DFT results

Task: estimate the DFT (PBEsol) result for LiCuO2 in C2/m.
Answer: cell volume per atom 9 A^3/atom

Task: estimate the DFT (r2SCAN) result for NaB4F13 in P1.
Answer: cell volume per atom 13 A^3/atom

Q: What does DFT (r2SCAN) give for TaRuB in Pmma?
A: The cell volume per atom is 12 A^3/atom.

Q: What does r2SCAN+U give for FeGeF8 in C2/m?
A: The cell volume per atom is 13 A^3/atom.

Task: estimate the DFT (r2SCAN) result for CaEu3Sb3Te in Pm-3m.
Answer: cell volume per atom 34 A^3/atom

Q: What does r2SCAN+U give for LiFeO2 in Pnnm?
A: The cell volume per atom is 9 A^3/atom.

Q: What does r2SCAN+U give for Na2MnPdF6 in P21/c?
A: The cell volume per atom is 13 A^3/atom.

Task: estimate the r2SCAN+U result for Co3PtO6 in R3.
Answer: cell volume per atom 10 A^3/atom

Q: What does DFT (r2SCAN) give for Li2SnTeO6 in Pnn2?
A: The cell volume per atom is 11 A^3/atom.
When Li2SnTeO6 (Pnn2) is measured, the volume is 10.89 Å³/atom (diffraction).

Q: What does r2SCAN+rVV10 give for CaNi2GaO6 in C2/m?
A: The cell volume per atom is 12 A^3/atom.

Task: estimate the r2SCAN+rVV10 result for Ni5Zr3Te6 in P1.
Answer: cell volume per atom 22 A^3/atom

Q: What does r2SCAN+U give for BeMnF4 in Cmcm?
A: The cell volume per atom is 11 A^3/atom.

Q: What does DFT (PBEsol) give for CsSrRu4As4 in P4/mmm?
A: The cell volume per atom is 21 A^3/atom.

Q: What does DFT (PBEsol) give for Li2NbO2F in P63/mmc?
A: The cell volume per atom is 9 A^3/atom.

Task: estimate the r2SCAN+rVV10 result for Tl2Cu2HfTe4 in C222.
Answer: cell volume per atom 29 A^3/atom

Q: What does DFT (PBE) give for Cs4SiTe4 in I-42m?
A: The cell volume per atom is 69 A^3/atom.
Measurements on Cs4SiTe4 (P-43n) find a volume of 47.64 Å³/atom (293 K, diffraction).